* Nb3VN4 (space group P3m1), (11-20) surface, 4.7 Å film: r²SCAN electron affinity 3.43 eV
* tetragonal YSc₂InC (space group #123): vdW-DF2 average volume per atom 21.4 Å³/atom
* trigonal BaY₂S₃ (space group #164): r²SCAN ΔH_f -2.33 eV atom⁻¹
* orthorhombic CsBr₃ (cesium tribromide) (space group #62): GGA-PBEsol average volume per atom 38.5 Å³/atom
* monoclinic Sc₂CuSe (space group #11), tellurium substituting for selenium, substitution level 1/8: BEEF-vdW electronic DOS in a window of about ±0.4 eV centered on the Fermi energy 0.796 states/eV per atom
* tetragonal Sr₂Cu (space group #139), (101)-oriented surface, 11.0 Å thick film: HISS calculated band-gap energy 0.00 eV
* cubic MgCuP (space group #216), (110)-oriented surface, 8.2 Å thick film: GGA-PBEsol surface energy 0.81 J m-2
* NbPt2 (space group Immm), (110) surface, 11.4 Å film: HSE electronic DOS in a window of about ±0.2 eV centered on the Fermi energy 0.509 states/eV per atom
* hexagonal LaCo₄B (space group #191), calcium substituting for lanthanum (20-fold site), substitution level 1/6: r2SCAN+rVV10 electronic DOS in a window of about ±0.4 eV centered on the Fermi energy 0.811 states/eV per atom, spin polarization around the Fermi energy -54.45 %, total spin magnetic moment of the cell 25.71 Bohr magnetons, maximum spin magnetic moment on a single atom 1.960 Bohr magnetons
* alpha-cristobalite germanium dioxide (space group #92), silver substituting for germanium, substitution level 1/8: GGA-PBEsol calculated widest gap in the density of states around E_F 1.660 eV, calculated gap between the highest occupied and lowest unoccupied levels 0.000 eV [experiment: undoped GeO2 (rutile, P42/mnm): band gap = 4.68 eV (10 K, optical absorption)]
* monoclinic Sc₄PAsSb₂ (space group #10), neutral native arsenic interstitial, 32-atom supercell: GGA-PBEsol electronic DOS in a window of about ±0.4 eV centered on the Fermi energy 0.336 states/eV per atom
* monoclinic TlCdFBr₂ (space group #11), nanosheet, 2 ML: LDA cleavage energy 0.23 J m-2
* monoclinic Zn₃SSe₂ (space group #9), (010)-oriented surface, 5.9 Å thick film: GGA-PBEsol surface energy 0.49 J m-2
* tetragonal ZrTiPt₂Si₂ (space group #115), gallium substituting for silicon (site 2 of 2), substitution level 1/8: DD-r2SCANH (remark: doubtful) total spin magnetic moment of the cell 0.250 Bohr magnetons, maximum spin magnetic moment on a single atom 0.093 Bohr magnetons
* monoclinic MgMoF₅ (space group #15): DD-r2SCANH (remark: not the ground state) calculated widest gap in the density of states around E_F 6.656 eV, calculated gap between the highest occupied and lowest unoccupied levels 6.656 eV, maximum spin magnetic moment on a single atom 2.010 Bohr magnetons
* tetragonal HfTiZr₄Ga₄ (space group #83): GGA-PBEsol bulk modulus B 124 GPa
* hexagonal TiPdGe (space group #189): vdW-DF-cx electronic DOS in a window of about ±0.4 eV centered on the Fermi energy 0.635 states/eV per atom
* monoclinic K₂SrZn₂S₄ (space group #12), (010)-oriented surface, 8.0 Å thick film: vdW-DF3-opt1 ionization potential 4.48 eV
* tetragonal Co₃Pt₄Cu (space group #123), (110)-oriented surface, 9.5 Å thick film: optB88-vdW net magnetic moment μ 0.90 μB/atom
* CuAsSe₂, (100) surface slab, ~8 Å thick, indexed on the ordered crystal's axes: HISS electron affinity 4.53 eV
* α-iron disilicide, (110)-oriented surface, 9.5 Å thick film: HSE (remark: doubtful: it includes the strain energy of another functional's geometry) surface energy 2.11 J m-2
* tetragonal Mg₃Pt₂Au (space group #123): rMS-RPBEl electronic DOS in a window of about ±0.4 eV centered on the Fermi energy 0.252 states/eV per atom
* tetragonal Sr₂Cu₃NiAs₄ (space group #115), neutral nickel-on-copper antisite (4-fold site), 30-atom supercell: r²SCAN electronic DOS in a window of about ±0.4 eV centered on the Fermi energy 0.450 states/eV per atom
* Nb2FeGa3 (space group P63/mmc), (10-10) surface, 13.1 Å film: GGA-PBEsol net magnetic moment μ 0.09 μB/atom
* Ga6AlN7 (space group I-4m2), C substituting for N (site 2 of 4), 14.3% C: r²SCAN (remark: doubtful) total spin magnetic moment of the cell 0.429 Bohr magnetons, maximum spin magnetic moment on a single atom 0.285 Bohr magnetons
* orthorhombic HfTaGe (space group #62): BEEF-vdW calculated band-gap energy 0.00 eV
* trigonal Pd₃AgCuAu₃In₄ (space group #156): r²SCAN ΔH_f -0.26 eV atom⁻¹
* hexagonal CaPd₄Al₆ (space group #187): r2SCAN+rVV10 electronic DOS in a window of about ±0.4 eV centered on the Fermi energy 0.327 states/eV per atom
* FrNa2P (space group Pmmn), (100) surface, 5.0 Å film: GGA-PBEsol ionization potential 2.34 eV
* WCuAl (space group P3112), (0001) surface, 10.6 Å film: BLYP work function 4.14 eV
* trigonal NaAgCdSe₂ (space group #156): GGA-PBEsol G_VRH 12.89 GPa, VRH-averaged elastic modulus E 34.35 GPa, stiffness matrix element C11 65.52 GPa, stiffness matrix element C12 33.38 GPa, stiffness matrix element C13 19.14 GPa, stiffness matrix element C33 43.98 GPa
* tetragonal Ga₂S₃ (gallium(III) sulfide) (space group #109), germanium substituting for gallium, substitution level 1/16: DD-r2SCANH (remark: doubtful) calculated widest gap in the density of states around E_F 1.774 eV [experiment: undoped Ga2S3 (monoclinic, Cc): band gap = 3.05 eV (single crystal, 300 K, thermoreflectance)]